First-principles data

PET-OMat (a learned potential that was trained on PBE), at its own relaxed structure and not DFT's predicts that rock-salt tin telluride has an atomic volume of 32.9 Å^3/atom. Experiment gives it a volume of 31.11 Å³/atom (diffraction).
HSE06 hybrid DFT predicts that monoclinic Hg3Tl2Te4 (space group C2/c, #15) has an a-axis length of 13.134 angstrom, a cell parameter along the b axis of 7.351 angstrom, a c of 14.395 angstrom and a beta of 116.96 deg.
optB86b-vdW gives C-type yttrium oxide a compressional wave velocity vp of 6.79 km s⁻¹, a transverse sound velocity of 3.59 km s⁻¹ and a Debye characteristic temperature of 485 K. Experimentally, Y2O3 (Ia-3) has a longitudinal speed of sound of 6.931 km/s (polycrystal, 99.7% dense, ultrasonic), a transverse speed of sound of 3.609 km/s (cubic, polycrystal, 298 K, resonance) and a Debye temperature of 460 K (bixbyite).
r2SCAN meta-GGA predicts that spinel cadmium chromite has a ΔEf of -2.13 eV per atom.
DD-r2SCANH predicts that rock-salt NaCl (space group Fm-3m) (on the r2SCAN structure) has a calculated bandgap energy of 8.90 eV. In the lab, it shows a band gap of 8.5 eV (NaCl structure, approximate value).
B3LYP gives orthorhombic Au3Hf (space group Pmmn, #59) a ΔEf of -0.47 eV per atom.
AM05 gives BaB6 (space group Pm-3m) a calculated bandgap energy of 0.00 eV.
HSEsol gives zinc-blende indium phosphide an electronic part of the relative permittivity (εel) of 9.19. In the lab, it shows an electronic permittivity of 9.52 (cubic).
PBE0 gives pyrite-type cobalt diselenide a calculated bandgap energy of 0.36 eV. In experiments on it, the band gap is 0 eV (pyrite, a metal, no gap).
RPBE gives Yb2Ni12P7 (space group P-6) a compressional wave velocity vp of 5.40 km s⁻¹, a transverse sound velocity of 2.75 km s⁻¹ and a Debye characteristic temperature of 392 K.
r2SCAN0 predicts that rutile cobalt(II) fluoride (remark: in its own antiferromagnetic order) has a net spin moment of 0.00 μB/atom.
r2SCAN+D4 gives Ba2InSbSe5 (space group Cmc21) a ΔEf of -1.40 eV per atom.